First-principles data

hexagonal TiCrC2 (space group P63/mmc)
functional: r²SCAN
density: 5.68 g/cm³
decomposition energy (negative if stable): 61 meV atom⁻¹
E_coh: 6.28 eV/atom
total density of states (TDOS) at E_F: 0.08 per eV per atom

monoclinic Sr3Mn2Re2O12 (space group P21)
functional: r2SCAN+U
volume per atom: 13 Å³/atom

ZnSc2Se4 spinel
functional: r2SCAN+rVV10
net magnetization: 0.0 μB/atom

orthorhombic RbAuSe (space group Cmcm)
functional: GGA-PBE
net magnetization: 0.0 μB/atom

triclinic BaNbO2(OH)3 (space group P1)
functional: r2SCAN+rVV10
shear modulus G: 38 GPa
elastic modulus: 94 GPa

rhombohedral Rh3Te8 (space group R-3), element: Rh
functional: r2SCAN, with a core hole
average Rh 3d5/2 binding energy (core-hole method): 307.54 eV
range of Rh 3d5/2 core-level binding energies across sites: 0.00 eV

monoclinic AlO(OH) (space group Cm)
functional: PBE0
enthalpy of formation: -2.4 eV/atom
expt.: AlO(OH) (boehmite, Cmcm): formation enthalpy = -987.4 kJ/mol, or -2.558 eV/atom (298 K)

orthorhombic NaCu2NbS4 (space group Ama2)
functional: GGA-PBE
enthalpy of formation: -0.8 eV/atom

NaHgCl3 (space group I4mm)
functional: r2SCAN+rVV10
volume per atom: 26 Å³/atom

trigonal Pm3Y2S4 (space group P-3m1)
functional: r2SCAN+rVV10
remark: 4f moments left out
max. atomic moment: 0.16 Bohr magnetons
saturation magnetic polarisation J_s: 0.06 T
unsigned degree of spin polarisation at E_F: 7 %
energetic preference for ferromagnetism over the lowest-lying alternative ordering: 25 meV per magnetic atom

Ni
functional: r²SCAN
max. atomic moment: 0.81 Bohr magnetons
saturation magnetic polarisation J_s: 0.82 T
unsigned degree of spin polarisation at E_F: 76 %
energetic preference for ferromagnetism over the lowest-lying alternative ordering: 92.3 meV per magnetic atom
expt.: ordered moment = 0.6 μB (for Ni, reduced to saturation at 0 K), saturation magnetisation = 0.609 T (300 K)

cubic CrGa4 (space group Im-3m)
functional: r²SCAN
shear modulus G: 74 GPa
elastic modulus: 178 GPa

hexagonal LiBaP (space group P-6m2)
functional: HSEsol
calculated energy gap: 1.2 eV

orthorhombic SmTbMn2O6 (space group Pmc21)
functional: r2SCAN+U+rVV10
remark: 4f levels left out
calculated energy gap: 0.4 eV

tetragonal Dy2O2Te (space group I4/mmm)
functional: r2SCAN+rVV10
remark: 4f moments left out
net magnetization: 0.0 μB/atom

Sm2MnSbO7 (space group Imma)
functional: r2SCAN+U
remark: 4f moments left out; the magnetic order is undecided
net magnetization: 0.0 μB/atom